DFT results

[r2SCAN] tetragonal Ba2MnPtN (space group No. 123), at a pressure of 4 GPa: lattice parameter a = 5.530 angstrom, c-axis lattice parameter = 3.757 angstrom, density = 7.787 g/cc, ⟨dNN⟩ = 2.526 angstrom, Mn-site bond length averaged over the 2 nearest neighbours = 1.878 angstrom
[r2SCAN] TiWNiAl5 (space group P2), +1.5% uniaxial strain along [010]: lattice parameter a = 4.845 angstrom, b-axis lattice constant = 5.381 angstrom, c-axis lattice parameter = 4.965 angstrom, density = 6.019 g/cc, ⟨dNN⟩ = 2.639 angstrom, d_min(Ni–first shell) = 2.639 angstrom
[r2SCAN] Ta2IrNi8 (space group C2/m): lattice parameter a = 13.22 angstrom, b-axis lattice constant = 3.636 angstrom, c-axis lattice parameter = 5.665 angstrom, density = 12.86 g/cc, ⟨dNN⟩ = 2.495 angstrom, conventional unit-cell parameter β = 103.9 degrees
[r2SCAN] monoclinic ZnAuAg3 (space group No. 8), Cm configuration, 56% heteroatomic pairs (remark: doubtful: the k-mesh, or the interpolation on it, may be too coarse): lattice parameter a = 8.916 angstrom, c-axis lattice parameter = 6.244 angstrom, conventional unit-cell parameter β = 133.9 degrees
[r2SCAN] hexagonal UFe3B2 (space group No. 191), (0001)-plane biaxial strain: +1.5%: lattice parameter a = 5.147 angstrom, c-axis lattice parameter = 2.782 angstrom, density = 11.11 g/cc, ⟨dNN⟩ = 2.160 angstrom, d_min(B–first shell) = 2.035 angstrom, longest center-to-vertex distance in the B coordination polyhedron = 2.035 angstrom; vs experiment: unstrained UFe3B2 (P6/mmm): a = 5.049, c = 3 Å (X-ray diffraction)
[HSE06+D3] monoclinic Al2InGaSe2S2 (space group No. 8), Cm configuration, 0% heteroatomic pairs: lattice parameter a = 10.29 angstrom, b-axis lattice constant = 3.749 angstrom, c-axis lattice parameter = 11.21 angstrom, density = 3.694 g/cc, ⟨dNN⟩ = 2.362 angstrom
[r2SCAN] tetragonal BaHgAsF (space group No. 129), at a pressure of 4.5 GPa: lattice parameter a = 4.416 angstrom, density = 8.277 g/cc, ⟨dNN⟩ = 2.697 angstrom, d_min(Ba–first shell) = 2.612 angstrom, longest center-to-vertex distance in the Ba coordination polyhedron = 2.612 angstrom, (V − V0)/V0 = -7.483 %
[HSE06] tetragonal Ag2Li2TiS4 (space group No. 121), under uniaxial strain of -1% in the [001] direction: lattice parameter a = 5.937 angstrom, c-axis lattice parameter = 10.84 angstrom, density = 3.528 g/cc, ⟨dNN⟩ = 2.371 angstrom, d_min(Ti–first shell) = 2.255 angstrom, longest center-to-vertex distance in the Ti coordination polyhedron = 2.255 angstrom
[r2SCAN] tetragonal Sr4Li3AgTe4F4 (space group No. 121), under uniaxial strain of -3% in the [110] direction: lattice parameter a = 6.033 angstrom, c-axis lattice parameter = 19.33 angstrom, density = 5.032 g/cc, ⟨dNN⟩ = 2.624 angstrom, d_min(Li–first shell) = 2.738 angstrom, longest center-to-vertex distance in the Li coordination polyhedron = 3.017 angstrom
[r2SCAN] orthorhombic Sc2NbVO8 (space group No. 38): lattice parameter a = 6.524 angstrom, b-axis lattice constant = 5.845 angstrom, c-axis lattice parameter = 8.581 angstrom, density = 3.672 g/cc, ⟨dNN⟩ = 1.821 angstrom
[r2SCAN] trigonal NiCu10Al3 (space group No. 156), at a pressure of 4 GPa: lattice parameter a = 2.600 angstrom, c-axis lattice parameter = 28.24 angstrom, density = 7.783 g/cc, ⟨dNN⟩ = 2.507 angstrom, d_min(Cu–first shell) = 2.471 angstrom, longest center-to-vertex distance in the Cu coordination polyhedron = 2.600 angstrom
[r2SCAN] monoclinic InAlPSb (space group No. 11): lattice parameter a = 3.809 angstrom, b-axis lattice constant = 4.969 angstrom, c-axis lattice parameter = 9.813 angstrom, density = 5.306 g/cc, ⟨dNN⟩ = 2.582 angstrom, conventional unit-cell parameter β = 96.94 degrees
[r2SCAN] monoclinic FeCo3Pt (space group No. 11), at a pressure of 4 GPa: lattice parameter a = 5.720 angstrom, b-axis lattice constant = 3.612 angstrom, c-axis lattice parameter = 5.748 angstrom, density = 11.96 g/cc, ⟨dNN⟩ = 2.455 angstrom, d_min(Co–first shell) = 2.428 angstrom
[r2SCAN] orthorhombic Ti3VRu2Si4 (space group No. 38), under uniaxial strain of -1.5% in the [010] direction: lattice parameter a = 3.852 angstrom, b-axis lattice constant = 8.608 angstrom, c-axis lattice parameter = 8.599 angstrom, density = 5.929 g/cc, ⟨dNN⟩ = 2.432 angstrom, d_min(V–first shell) = 2.535 angstrom
[r2SCAN] trigonal Cs3RbNa2BiAs (space group No. 156): lattice parameter a = 5.680 angstrom, c-axis lattice parameter = 12.36 angstrom, density = 3.915 g/cc, ⟨dNN⟩ = 3.553 angstrom
[rVV10] orthorhombic UO2Br (space group No. 63), under uniaxial strain of +0.8% in the [100] direction: lattice parameter a = 4.202 angstrom, b-axis lattice constant = 20.14 angstrom, c-axis lattice parameter = 4.020 angstrom, density = 6.831 g/cc, ⟨dNN⟩ = 2.343 angstrom, d_min(Br–first shell) = 2.981 angstrom; vs experiment: UO2Br (Cmcm): a = 4.106, b = 20.2, c = 3.98 Å (diffraction, on the paper's own axes)
[PBEsol] Fe5Al4Si (space group P4/mmm): lattice parameter a = 2.812 angstrom, c-axis lattice parameter = 14.18 angstrom, density = 6.149 g/cc, ⟨dNN⟩ = 2.428 angstrom
[r2SCAN+D3(BJ)] alpha-SnO (space group P4/nmm), -1.2% uniaxial strain along [110]: lattice parameter a = 3.773 angstrom, c-axis lattice parameter = 4.806 angstrom, density = 6.540 g/cc, ⟨dNN⟩ = 2.211 angstrom, d_min(O–first shell) = 2.211 angstrom, longest center-to-vertex distance in the O coordination polyhedron = 2.211 angstrom; vs experiment: unstrained SnO (tetragonal PbO (B10) type, P4/nmm): a = 3.804, c = 4.826 Å; unstrained SnO (tetragonal, PbO (red) type, P4/nmm): density = 6.4 g/cm³ (X-ray)
[HSE06+D3] C26H18Se2 (space group P-1), at 2 GPa: lattice parameter a = 9.655 angstrom, b-axis lattice constant = 10.09 angstrom, c-axis lattice parameter = 10.52 angstrom, density = 1.867 g/cc, ⟨dNN⟩ = 1.169 angstrom, d_min(H–first shell) = 1.078 angstrom; vs experiment: C26H18Se2 (P-1): a = 10.598, b = 11.575, c = 9.947 Å (single crystal, 292.2 K, single-crystal X-ray diffraction, on the paper's own axes)
[r2SCAN] Sr2Rh3Pt (space group R-3m), at 2.5 GPa: lattice parameter a = 5.410 angstrom, c-axis lattice parameter = 13.38 angstrom, density = 9.972 g/cc, ⟨dNN⟩ = 2.865 angstrom, Sr-site bond length averaged over the 16 nearest neighbours = 3.218 angstrom
[PBEsol] Ti7In4 (space group R-3m): lattice parameter a = 5.643 angstrom, c-axis lattice parameter = 22.25 angstrom, density = 6.449 g/cc, ⟨dNN⟩ = 2.779 angstrom, d_min(Ti–first shell) = 2.671 angstrom, longest center-to-vertex distance in the Ti coordination polyhedron = 3.029 angstrom
[HSE06] orthorhombic LuVPO (space group No. 51), (100)-plane biaxial strain: -1%: lattice parameter a = 5.663 angstrom, b-axis lattice constant = 4.070 angstrom, c-axis lattice parameter = 5.879 angstrom, density = 6.689 g/cc, ⟨dNN⟩ = 2.233 angstrom, d_min(Lu–first shell) = 2.086 angstrom
[HSE06] monoclinic Ca2Si3O8 (space group No. 12), (001)-plane biaxial strain: +1%: lattice parameter a = 11.12 angstrom, b-axis lattice constant = 5.635 angstrom, c-axis lattice parameter = 4.645 angstrom, density = 3.556 g/cc, ⟨dNN⟩ = 1.832 angstrom, d_min(Ca–first shell) = 2.253 angstrom
[r2SCAN+D3(BJ)] triclinic C15H10O2 (space group No. 2), at a pressure of 1 GPa: lattice parameter a = 3.631 angstrom, b-axis lattice constant = 9.154 angstrom, c-axis lattice parameter = 14.54 angstrom, density = 1.577 g/cc, ⟨dNN⟩ = 1.147 angstrom, d_min(O–first shell) = 1.017 angstrom; vs experiment: C15H10O2 (P-1): a = 3.89, b = 9.384, c = 14.852 Å (single crystal, 296 K, single-crystal X-ray diffraction, on the paper's own axes)